With rSCAN, we obtain for the (001) surface of rock-salt sodium fluoride in Fm3̄m, cubic (4.7 Å film) a calculated electronic band gap of 6.39 eV. Measurements on bulk NaF (Fm-3m) find a band gap of 11.5 eV.

With HSE06@PBE, we obtain for the (110) surface of stishovite (silica) in P4₂/mnm, tetragonal (12.0 Å film) a calculated electronic band gap of 5.91 eV. Measurements on bulk SiO2 (P42/mnm) find an optical gap of 8.75 eV (single crystal, 290 K, optical absorption threshold).